Calculated properties

Q: What does LDA give for RbLi2SbBr6 in R-3 (+0.8% biaxial strain in the (0001) plane)?
A: The volume is 31.7 Å³/atom.

Q: What does PET-MAD-S 1.6 (machine-learned potential) give for AlInF4 in C2/c?
A: The volume is 13.3 Å³/atom.

Experimentally, CaTi2O4 (Cmcm) has a volume of 10.87 Å³/atom (diffraction).
Task: estimate the HSE06 result for CaTi2O4 in Cmcm.
Answer: volume 10.7 Å³/atom

Q: What does GFN1-xTB (tight binding) give for Ge3Si2 in R-3m (+4.5% (0001) biaxial strain)?
A: The volume is 24.9 Å³/atom.

Task: estimate the r²SCAN+D3(BJ) result for PdPt2TeS4Se in P1.
Answer: volume 19.6 Å³/atom

Task: estimate the r2SCAN result for CaMgPtGaO6 in R3.
Answer: volume 10.9 Å³/atom

Measurements on TaIr3 (Pm-3m) find a volume of 14.70 Å³/atom (diffraction).
Q: What does vdW-DF3-opt1 give for TaIr3 in P63/mmc?
A: The volume is 14.8 Å³/atom.

Task: estimate the r2SCAN result for calcium pernitride in I4/mmm.
Answer: volume 12.7 Å³/atom

Experimentally, V3Ir (Pm-3n) has a volume of 13.70 Å³/atom (diffraction).
Task: estimate the LDA result for A15 V3Ir.
Answer: volume 13.0 Å³/atom

Q: What does vdW-DF-cx give for HfAgZn in P4/nmm?
A: The volume is 17.3 Å³/atom.

Measurements on NaO3 (Imm2) find a volume of 13.33 Å³/atom (diffraction).
Q: What does r2SCAN give for sodium ozonide in P21?
A: The volume is 13.0 Å³/atom.

Task: estimate the PBEsol result for Ba2GaO4 in I4/mmm.
Answer: volume 14.9 Å³/atom

Measurements on unstrained GaP (F-43m) find a volume of 20.24 Å³/atom (diffraction).
Q: What does LDA give for 2H-gallium monophosphide (+3.6% (10-10) biaxial strain)?
A: The volume is 21.1 Å³/atom.

Task: estimate the PET-OMat-S (machine-learned potential) result for Mg6GeO8 in Fm-3m (pressurized to 12 GPa).
Answer: volume 9.5 Å³/atom

Q: What does GFN1-xTB (tight binding) give for B2AsN in P-4m2 (at 4 GPa)?
A: The volume is 9.4 Å³/atom.

Experiment gives Ca2SnO4 (Pbam) a volume of 13.02 Å³/atom (diffraction).
Task: estimate the MACE-MPA-0+D3(BJ) (machine-learned potential) result for Ca2SnO4 in Pnma.
Answer: volume 15.6 Å³/atom

Task: estimate the PET-MAD-S 1.6+D3(BJ) (machine-learned potential) result for digallium pentatelluride in Cmc21.
Answer: volume 32.1 Å³/atom

Q: What does r2SCAN give for BeHgMg2S4 in R3m?
A: The volume is 21.3 Å³/atom.

Q: What does r2SCAN give for NaNCO in R-3?
A: The volume is 17.8 Å³/atom.

Task: estimate the HSE06 result for WC-type ruthenium monoboride (+2.4% (11-20) biaxial strain).
Answer: volume 10.2 Å³/atom

Measurements on In (I4/mmm) find a volume of 25.49 Å³/atom (diffraction).
Task: estimate the PBEsol result for indium metal in R-3m.
Answer: volume 25.6 Å³/atom

Task: estimate the PET-OMat-S (machine-learned potential) result for Ta8Ga in I4/mmm.
Answer: volume 18.0 Å³/atom

Q: What does r²SCAN+rVV10 give for La2Ir2Ni in Immm (+3% (001) biaxial strain)?
A: The volume is 21.4 Å³/atom.

Q: What does SevenNet-l3i5 (machine-learned potential) give for AgRhS2 in R-3m?
A: The volume is 20.0 Å³/atom.